Computed values

Formula  Symmetry  System  Theory  Average volume per atom [A^3/atom]  experiment
zinc telluride  -  -  LAK  30.2  volume 28.22 Å³/atom (diffraction)
calcium titanate  R3m, No. 160  -  r2SCAN+rVV10  11.5  CaTiO3 (Pnma): volume 11.18 Å³/atom (298 K, diffraction)
Ru3Ni  P-6m2, No. 187  +3% equibiaxial strain in (0001)  r²SCAN  13.4  -
dinickel germanide  P6_3/mmc, No. 194  at 6 gigapascals  PET-OMAD-S (machine-learned potential)  11.1  -